First-principles data

formula & space group & system & measured & method & result \\
\hline
AlB3SbAs3 & Pm & - & - & r2SCAN & lattice parameter along the a axis 6.016 Å; lattice parameter b 3.582 Å; unit-cell edge length c 6.303 Å; mass per unit volume 4.962 g/cm³; average nearest-neighbor distance 2.143 Å; lattice angle β of the conventional cell 90.12 deg \\
Sr$_{3}$PbSe$_{4}$ & P4/mmm & -1% (001) biaxial strain & - & r2SCAN & lattice parameter along the a axis 4.373 Å; unit-cell edge length c 12.56 Å; mass per unit volume 5.433 g/cm³; average nearest-neighbor distance 3.093 Å; shortest Sr–neighbor distance in the first coordination shell 3.093 Å; longest Sr bond length in the first coordination shell 3.167 Å \\
ThCr2Si2-type LaCo2P2 & I4/mmm & - & a = 3.814, c = 11.041 Å (tetragonal layered ThCr2Si2-type, powder, diffraction) & r2SCAN & lattice parameter along the a axis 3.804 Å; unit-cell edge length c 11.02 Å; mass per unit volume 6.639 g/cm³; average nearest-neighbor distance 2.391 Å; shortest P–neighbor distance in the first coordination shell 2.200 Å; longest P bond length in the first coordination shell 2.200 Å \\
Ba2N2F & C2/c & +1% biaxial strain in the (001) plane & - & r2SCAN & lattice parameter along the a axis 14.05 Å; lattice parameter b 4.222 Å; unit-cell edge length c 6.996 Å; mass per unit volume 5.318 g/cm³; average nearest-neighbor distance 2.091 Å; shortest N–neighbor distance in the first coordination shell 1.284 Å \\
CaO$_{2}$ & C2/c & -4.5% (001) biaxial strain & unstrained CaO2 (I4/mmm): density = 3.23 g/cm³ & r2SCAN & lattice parameter along the a axis 6.782 Å; lattice parameter b 3.407 Å; unit-cell edge length c 6.837 Å; mass per unit volume 3.412 g/cm³; average nearest-neighbor distance 1.778 Å; shortest Ca–neighbor distance in the first coordination shell 2.355 Å \\
AlSiP & R3m & - & - & r2SCAN & lattice parameter along the a axis 3.852 Å; unit-cell edge length c 28.66 Å; mass per unit volume 2.328 g/cm³; average nearest-neighbor distance 2.335 Å; shortest Si–neighbor distance in the first coordination shell 2.285 Å; longest Si bond length in the first coordination shell 2.484 Å \\
Al3PAsSb & C2221 & - & - & r2SCAN & lattice parameter along the a axis 5.785 Å; lattice parameter b 17.25 Å; unit-cell edge length c 5.774 Å; mass per unit volume 3.558 g/cm³; average nearest-neighbor distance 2.447 Å \\
CoPdGe$_{4}$ & R$\bar{3}$m & -3% (0001) biaxial strain & - & r2SCAN & lattice parameter along the a axis 3.919 Å; unit-cell edge length c 21.80 Å; mass per unit volume 7.831 g/cm³; average nearest-neighbor distance 2.444 Å; shortest Co–neighbor distance in the first coordination shell 2.413 Å; longest Co bond length in the first coordination shell 2.428 Å \\
Ga2GeO5 & Cmcm & - & Ga2GeO5 (Pnnm): density = 4.98 g/cm³ & HSE06 & lattice parameter along the a axis 3.640 Å; lattice parameter b 9.773 Å; unit-cell edge length c 9.600 Å; mass per unit volume 5.681 g/cm³; average nearest-neighbor distance 1.869 Å \\
GaB$_{2}$N$_{2}$P & I$\bar{4}$m2 & -1% (110) biaxial strain & - & r2SCAN & lattice parameter along the a axis 2.986 Å; unit-cell edge length c 12.81 Å; mass per unit volume 4.373 g/cm³; average nearest-neighbor distance 1.775 Å; shortest B–neighbor distance in the first coordination shell 1.709 Å; longest B bond length in the first coordination shell 1.899 Å \\
Be$_{3}$ZnSe$_{4}$ & P$\bar{4}$3m & P = 4 GPa & - & r2SCAN & lattice parameter along the a axis 5.213 Å; mass per unit volume 4.786 g/cm³; average nearest-neighbor distance 2.241 Å; shortest Be–neighbor distance in the first coordination shell 2.223 Å; longest Be bond length in the first coordination shell 2.223 Å; volumetric change -4.648 % \\
ScPt$_{2}$Cd & Fmmm & - & - & r2SCAN & lattice parameter along the a axis 5.952 Å; lattice parameter b 5.953 Å; unit-cell edge length c 7.666 Å; mass per unit volume 13.39 g/cm³; average nearest-neighbor distance 2.846 Å; mean Cd–neighbor distance (12 nearest neighbors) 2.890 Å \\
SrVF6 & R-3m & -1% biaxial strain in the (11-20) plane & - & HSE06 & lattice parameter along the a axis 7.179 Å; unit-cell edge length c 6.853 Å; mass per unit volume 4.060 g/cm³; average nearest-neighbor distance 1.931 Å; shortest F–neighbor distance in the first coordination shell 1.825 Å; longest F bond length in the first coordination shell 1.847 Å \\
WTiSiC$_{3}$ & P3m1 & - & - & r2SCAN & lattice parameter along the a axis 3.177 Å; unit-cell edge length c 8.301 Å; mass per unit volume 6.769 g/cm³; average nearest-neighbor distance 1.949 Å \\
Sn$_{2}$Si$_{3}$C$_{4}$Ge & R3m & P = 6 GPa & - & r2SCAN & lattice parameter along the a axis 3.370 Å; unit-cell edge length c 42.53 Å; mass per unit volume 5.268 g/cm³; average nearest-neighbor distance 1.987 Å; shortest Sn–neighbor distance in the first coordination shell 2.105 Å; longest Sn bond length in the first coordination shell 2.196 Å \\
TlInS$_{2}$-II & R$\bar{3}$m & - & a = 3.819, c = 22.227 Å (diffraction) & PBEsol & lattice parameter along the a axis 3.845 Å; unit-cell edge length c 21.97 Å; mass per unit volume 6.791 g/cm³; average nearest-neighbor distance 2.769 Å \\